Computed values

We ran PBEsol+SOC on Nb5Fe (space group P4/mmm) (-0.8% biaxial strain in the (001) plane) and found that its net magnetic moment μ is 0.07 μB/atom. We ran HSE06 on Ir2Nb2Ca (space group I4/mmm) and found that its bulk modulus is 163 GPa. We ran r2SCAN+rVV10 on ordered Cd0.8Hg0.2Se0.4Te0.6 (space group Imm2) and found that its mean atomic volume is 32.0 Å^3/atom. We ran SCAN+rVV10 on CaLa2SnN (space group P4/mmm) and found that its DOS within ~0.4 eV of EF is 0.443 states/eV per atom. In the lab, Gd2CCl2 (P-3m1) shows a volume of 23.20 Å³/atom (diffraction). When 1T-Gd2CCl2 is calculated with r2SCAN+D3(BJ), the mean atomic volume is 22.4 Å^3/atom. We ran PBEsol on ordered Sc0.5In0.5N (space group P-4m2) (-0.75% uniaxial strain along [001]) and found that its theoretical E_gap is 1.26 eV. When ordered Mg0.4Zn0.6S0.4Se0.6 (space group R3m) is calculated with PBEsol, the mean atomic volume is 22.4 Å^3/atom. In experiments on unstrained Cu2BaGeSe4 (P3121), the band gap is 1.88 eV (powder). When Cu2BaGeSe4 (space group I222) (+1.5% biaxial strain in the (001) plane) is calculated with HSE06, the theoretical direct gap Eg,dir is 1.341 eV, the elastic strain energy is 2.392 meV per atom and the half-trace of the in-plane stress tensor (compression negative) is 0.961 GPa. When ordered Cd0.5Zn0.5S0.875Se0.125 (space group P3m1) is calculated with PBEsol (remark: doubtful), the average ε∞ is 6.506 and the mean long-wavelength refractive index is 2.551. When SnClBr3 (space group Cc) is calculated with r2SCAN+D3(BJ), the enthalpy of formation is -0.99 eV per atom. When Ag2MgSr (space group R-3m) is calculated with PBEsol, the bulk modulus is 38 GPa. When CaB2SiO6 (space group R-3) is calculated with PBEsol, the average electron effective mass is 1.74 m₀. When Al2BP2As (space group I-4m2) is calculated with LDA, the mean atomic volume is 17.6 Å^3/atom. When TaNb3Ni2 (space group Amm2) (-2.4% biaxial strain in the (100) plane) is calculated with HSE06, the theoretical E_gap is 0.00 eV. When AlZn2LiLa (space group Imm2) is calculated with HSE06, the theoretical E_gap is 0.00 eV. When GaNiIr2 (space group P4/mmm) is calculated with PBEsol, the enthalpy of formation is -0.18 eV per atom.